Computed values

DFT (LDA) gives the (110) surface of VWSi4 (C2/m) (5.9 Å film) a calculated band gap of 0.00 eV.
DFT (PBE) predicts that the (100) facet of ZrO2 (zirconium dioxide) (P42/nmc, No. 137) (slab thickness = 3.6 Å) has a calculated band gap of 3.57 eV. When bulk ZrO2 (tetragonal, P42/nmc) is measured, the band gap is 5.8 eV.
HSE06@PBE predicts that a GeSiO4(110) slab (I41md, No. 109) (slab thickness = 8.7 Å) has a calculated band gap of 4.61 eV.
DFT (PBE) predicts that the (10-10) facet of InAlS3 (indium aluminum sulfide) (R-3, No. 148) (slab thickness = 7.3 Å) has a calculated band gap of 1.48 eV.
DFT (PBEsol) predicts that wurtzite GaN (P63mc) has a calculated band gap of 1.88 eV. Experimentally, it has a band gap of 3.4 eV (hexagonal).
HSEsol predicts that a tetragonal indium monotelluride(100) slab (I4/mcm, No. 140) (slab thickness = 12.9 Å) has a calculated band gap of 0.71 eV. Experimentally, bulk InTe (tetragonal TlSe-type, I4/mcm) has a band gap of 0.4 eV (77 K, scanning tunnelling spectroscopy).
DFT (r2SCAN) gives the (001) surface of RuNiGe2 (P21/m) (6.3 Å film) a calculated band gap of 0.00 eV.
DFT (PBE) predicts that Cu2WS2Se2 (Fmm2, No. 42) has a calculated band gap of 1.20 eV.
SCAN gives a hexagonal sodium antimonide(0001) slab (slab thickness = 4.8 Å) a calculated band gap of 0.93 eV. In the lab, Na3Sb (hexagonal, P63/mmc) shows a band gap of 1.1 eV (n-type photocathode).
HSE06@PBE gives NaLiCO3 (C2/m) a calculated band gap of 6.00 eV.
hybrid DFT (HSE06) gives a B1 barium sulfide(110) slab (slab thickness = 11.2 Å) a calculated band gap of 2.51 eV. Measurements on bulk BaS (rock salt, Fm-3m) find a band gap of 3.8 eV (indirect).
DFT (PBEsol) predicts that a CuAu-type PtNi(110) slab (slab thickness = 3.8 Å) has a calculated band gap of 0.00 eV. In experiments on bulk Pt0.5Ni0.5 (alloy, disordered fcc, Fm-3m), the band gap is 0 eV (a metal, no gap).
PBE+D3 predicts that an Al2AsBi(11-20) slab (P3m1, No. 156) (slab thickness = 10.7 Å) has a calculated band gap of 0.76 eV.
DFT (PBEsol) predicts that ZrSiO4 (zirconium silicate) (I41/amd, No. 141) has a calculated band gap of 4.69 eV. When it is measured, the band gap is 6.5 eV (body-centred tetragonal, approximate experimental value).
HSE06@PBE gives a beta-germanium nitride(0001) slab (P63/m, No. 176) (slab thickness = 7.7 Å) a calculated band gap of 2.06 eV.
hybrid DFT (HSE06) predicts that a 2D slab of V2MoO8 (vanadium molybdenum oxide) has a calculated band gap of 2.52 eV.
DFT (LDA) gives the (010) surface of VCr3B3C (Amm2) (5.9 Å film) (remark: doubtful) a calculated band gap of 0.00 eV.
HSE06@PBE gives the (11-20) facet of BaNa2S2 (barium sodium sulfide) (P-3m1, No. 164) (slab thickness = 11.4 Å) a calculated band gap of 3.27 eV.
hybrid DFT (HSE06) gives HfTiO4 (hafnium titanate) (P2/c, No. 13) a calculated band gap of 4.35 eV. In the lab, HfTiO4 (orthorhombic, Pbcn) shows an optical gap of 3.42 eV (film, as deposited, indirect allowed transition, XPS Hf:Ti 0.48:0.52, optical absorption).
PBE0@PBE gives Sr4ZrSn3O12 (P4/m) a calculated band gap of 4.98 eV.
DFT (PBEsol) gives a slab model of the (110) surface of GaP (gallium phosphide) (~10 Å thick, outermost P replaced by N) a calculated band gap of 0.00 eV.
GW (G₀W₀@PBE) predicts that BaPbTiSnO6 (F-43m, No. 216) has a calculated band gap of 3.84 eV.
hybrid DFT (HSE06) predicts that a Mg2STe(010) slab (Cm, No. 8) (slab thickness = 4.3 Å) has a calculated band gap of 3.84 eV.
WC predicts that a slab model of the (11-20) surface of CsBiF6 (cesium hexafluorobismuthate) (~8 Å thick, outermost F replaced by Cl) has a calculated band gap of 1.76 eV.
HSE06+D3(BJ) predicts that the (110) facet of YSc3InN5 (yttrium scandium indium nitride) (I4mm, No. 107) (slab thickness = 9.2 Å) has a calculated band gap of 1.80 eV.
DFT (PBE) gives the (010) surface of IrCu3Al5 (Imm2) (13.0 Å film) a calculated band gap of 0.00 eV.
DFT (LDA) gives Ga3AlN2As2 (Cmm2, No. 35) a calculated band gap of 0.00 eV.
HSE06@PBE predicts that an Al5PAs4(010) slab (Cm, No. 8) (slab thickness = 6.0 Å) has a calculated band gap of 0.93 eV.
HSE06@PBE gives HfSiO4 (hafnium silicate) (I41/amd, No. 141) a calculated band gap of 7.44 eV. Experimentally, HfSiO4 (amorphous) has a band gap of 6.0 eV.
DFT (PBEsol) predicts that a sheet of Sn2Ge2H (with Cl for the outermost H) has a calculated band gap of 0.00 eV.
HSE06@PBE gives a 2D slab of 4H-tin disulfide (5 layers thick) a calculated band gap of 2.00 eV. In experiments on bulk SnS2 (4-layer polytype, P63mc), the band gap is 2.22 eV (optical absorption).
DFT (PBE) gives the (110) facet of CuP2 (copper diphosphide) (P21/c, No. 14) (slab thickness = 10.6 Å) a calculated band gap of 0.00 eV. Experiment gives bulk CuP2 (P21/c) a band gap of 1.55 eV (optical absorption edge at room temperature).